vdW-DF3-opt2 run on CsAg2F3 (space group Immm) finished: V/N = 19.0 A^3/atom
HSE06+BSE run on CsH2PO3S (space group Cm) finished: electron–hole binding energy of the lowest direct excitonic state = 1.235 eV, lowest bright exciton energy = 4.659 eV, index of refraction n at a wavelength of 589 nm accounting for electron-hole attraction = 1.777
DFT (r2SCAN) run on RbFeS2 (space group C2/c) finished: net spin moment = 0.00 μB per atom
DFT (r2SCAN) run on LaScO3 (space group P-6m2) finished: length of lattice vector a = 5.979 Å, c-axis lattice parameter = 3.011 Å, density ρ = 4.131 g cm⁻³, mean nearest-neighbour (NN) spacing = 2.221 Å, average distance from Sc to its 6 nearest neighbors = 2.174 Å [experiment: LaScO3 (perovskite, Pnma): density 5.786 g/cm³ (from unit-cell volume)]
WC run on NbPd2 (space group Immm) finished: V/N = 15.3 A^3/atom
hybrid DFT (HSE06) run on Ti2AgPdGa2 (space group P-6m2), at 12 GPa (remark: without LO-TO splitting) finished: highest optical phonon frequency at Γ = 309 1/cm
SevenNet-l3i5 (machine-learned potential) run on RhInO4 (space group P21/c) finished: lowest zone-center optical phonon frequency (negative if imaginary) = 83.03 1/cm
HSE12 run on MgYAu2Cd2 (space group P-3m1), ε_biax = +1% in the (0001) plane (remark: without LO-TO splitting) finished: highest optical phonon frequency at Γ = 232 1/cm
hybrid DFT (HSE06) run on In2Al2N3As (space group Pmm2) finished: V/N = 15.3 A^3/atom
SevenNet-0 (machine-learned potential) run on A15 V3Ir, under uniaxial strain of -3% in the [001] direction finished: lowest zone-center optical phonon frequency (negative if imaginary) = 93.39 1/cm
DFT (PBEsol) run on TaAsO5 (space group P4/nmm), -3.6% strain along the [110] axis, no transverse cell relaxation finished: low-frequency dielectric constant = 16.7
sX-LDA run on BaZrN2 (space group P4/nmm) finished: computed bandgap = 1.73 eV [experiment: band gap 1.97 eV (polycrystal, optical absorption edge)]